Calculated properties

* monoclinic TaPtAs2Br2 in Pm, nanosheet, 1 layer thick: optB88-vdW (remark: doubtful) work function 5.1 eV
* monoclinic GeSiO4 (001) in P2_1, 14.3 Å thin film: HSE06@PBE ionization potential 9.5 eV
* orthorhombic KNaTaNbO6 in Pmmm: HSE06@PBE calculated band gap 3.7 eV
* L11 NiCu (11-20), 3.8 Å thin film: PET-OMat-S (machine-learned potential) surface energy 2.1 J/m²
* monoclinic ZrSnSe4 in C2/m: PBE+D3(BJ) lattice constant a 13.59 Å, lattice constant b 3.770 Å, lattice constant c 6.695 Å, density 5.772 g/cm³, mean distance to the nearest neighbour 2.701 Å, β of the conventional cell 118.1 °
* 4H-SnS2 in P63mc, As substituting for S (site 2 of 2), 1 in 16: rev-vdW-DF2 (remark: doubtful: the moment doesn't fit the electron count, so bands are partly filled on this k-mesh) calculated widest gap near the Fermi level 0.319 eV, calculated gap between filled and empty levels 0.000 eV [expt.: undoped SnS2 (4-layer polytype, P63mc): band gap = 2.22 eV (optical absorption)]
* tetragonal PbF2 (001) in P4_12_12, 10.0 Å thin film: HSE06@PBE ionization potential 7.4 eV
* beta-Si3N4 (0001), 5.8 Å thin film: DFT (PBEsol) electron affinity 3.9 eV [expt.: Si3N4 (amorphous): electron affinity = 2 eV]
* monoclinic AlCu (001) in C2/m, 4.3 Å thin film: DFT (LDA) work function 4.8 eV
* WMoSSe3 in Pmn21: HSE06@PBE calculated band gap 1.2 eV
* scheelite LaNbO4 (001), 8.8 Å thin film: TPSS ionization potential 6.9 eV
* GaAlNAs in R3m, (11-20) surface, 7.1 Å film: DFT (PBE) mean distance to the nearest neighbour 2.039 Å, distance between the film's outermost nuclei 6.714 Å, shortest distance between two atoms 1.854 Å